Within HSE06 hybrid DFT, TlIn2PaSe4 [P2/m] is found to have a theoretical band-gap energy of 0.00 eV.
monoclinic PuHg3Te2F6 [C2/m] was studied in HSE06 hybrid DFT, where its theoretical band-gap energy equals 2.23 eV.
Within HSE06 hybrid DFT, K2NiWO2(PO4)2 [P41212] is found to have a theoretical band-gap energy of 4.37 eV.
Within r²SCAN+rVV10, rhombohedral UFeBa3Se6 [R-3c] is found to have a theoretical band-gap energy of 0.63 eV.
Within r²SCAN+rVV10, monoclinic NpCeNa2Te4 [P2/m] is found to have a theoretical band-gap energy of 0.81 eV.
orthorhombic InAu2Ba [Pnma] was studied in r2SCAN meta-GGA, where its theoretical band-gap energy equals 0.00 eV.
Within HSE06 hybrid DFT, RbNaTa2O6 [P4/mmm] is found to have a theoretical band-gap energy of 3.60 eV.
Within r2SCAN meta-GGA, monoclinic Pt6RhMo [C2/m] is found to have a theoretical band-gap energy of 0.00 eV.
Within HSE06 hybrid DFT, monoclinic Mg3Cu2Si4O14 [C2/c] is found to have a theoretical band-gap energy of 2.15 eV.
Within HSE06 hybrid DFT, monoclinic Sc2Se3 [C2/c] is found to have a theoretical band-gap energy of 1.38 eV. In the lab, Sc2Se3 (Fddd) shows a band gap of 2.13 eV.
monoclinic Bi2Ca2O2Se3 [C2/m] was studied in HSE06 hybrid DFT, where its theoretical band-gap energy equals 1.24 eV.
orthorhombic MgTbCsTe3 [Cmcm] was studied in HSE06 hybrid DFT (remark: 4f levels left out), where its theoretical band-gap energy equals 2.34 eV.
BaCr2H6 [Cmmm] was studied in HSE06 hybrid DFT, where its theoretical band-gap energy equals 0.72 eV.
Within HSE06 hybrid DFT, Na2MgSe2 [Ibam] is found to have a theoretical band-gap energy of 3.15 eV.
rhombohedral Ba8AsP3Cl4 [R-3m] was studied in HSE06 hybrid DFT, where its theoretical band-gap energy equals 1.77 eV.
Within HSE06 hybrid DFT, monoclinic Sn6EuNa8 [P21/m] is found to have a theoretical band-gap energy of 0.00 eV.
Within r2SCAN meta-GGA, monoclinic ZnZr2Mg [Cm] is found to have a theoretical band-gap energy of 0.00 eV.
trigonal IrAgSbO6 [P-31c] was studied in HSE06 hybrid DFT, where its theoretical band-gap energy equals 0.35 eV.
Within HSE06 hybrid DFT, orthorhombic NiAg2CaF6 [Pmmn] is found to have a theoretical band-gap energy of 3.57 eV.
rhombohedral Be2Ag2RbF7 [R32] was studied in HSE06 hybrid DFT, where its theoretical band-gap energy equals 4.30 eV.
CsYTe3O8 [R-3] was studied in r2SCAN meta-GGA, where its theoretical band-gap energy equals 3.85 eV.
hexagonal AgSrAs [P63/mmc] was studied in HSE06 hybrid DFT, where its theoretical band-gap energy equals 0.36 eV.
Within HSE06 hybrid DFT, orthorhombic H3O5LiS [Pna21] is found to have a theoretical band-gap energy of 7.69 eV.
monoclinic Ir2Sc3Si4 [C2/m] was studied in r2SCAN meta-GGA, where its theoretical band-gap energy equals 0.00 eV.
CrNb4C2S4 [P2/m] was studied in HSE06 hybrid DFT, where its theoretical band-gap energy equals 0.00 eV.
Within r²SCAN+rVV10, monoclinic BiInCa2As [P21/m] is found to have a theoretical band-gap energy of 0.00 eV.
tetragonal TiBa2Se4 [I4/mmm] was studied in HSE06 hybrid DFT, where its theoretical band-gap energy equals 0.16 eV.
monoclinic AuRb3HCl [P21/m] was studied in HSE06 hybrid DFT, where its theoretical band-gap energy equals 3.18 eV.
Within HSE06 hybrid DFT, monoclinic KICl2 [P21/c] is found to have a theoretical band-gap energy of 3.46 eV.
tetragonal Mn2YBaS5 [P4/mmm] was studied in HSE06 hybrid DFT, where its theoretical band-gap energy equals 0.00 eV.
alpha-MnMoO4-type CrVO4 [C2/m] was studied in HSE06 hybrid DFT, where its theoretical band-gap energy equals 3.71 eV. Experimentally, CrVO4 (Cmcm) has an optical gap of 2.62 eV (from a Tauc plot for direct transitions, at room temperature, by optical absorption, on a pressed polycrystalline pellet).
triclinic C17H16AgClN2 [P-1] was studied in HSE06 hybrid DFT, where its theoretical band-gap energy equals 4.52 eV.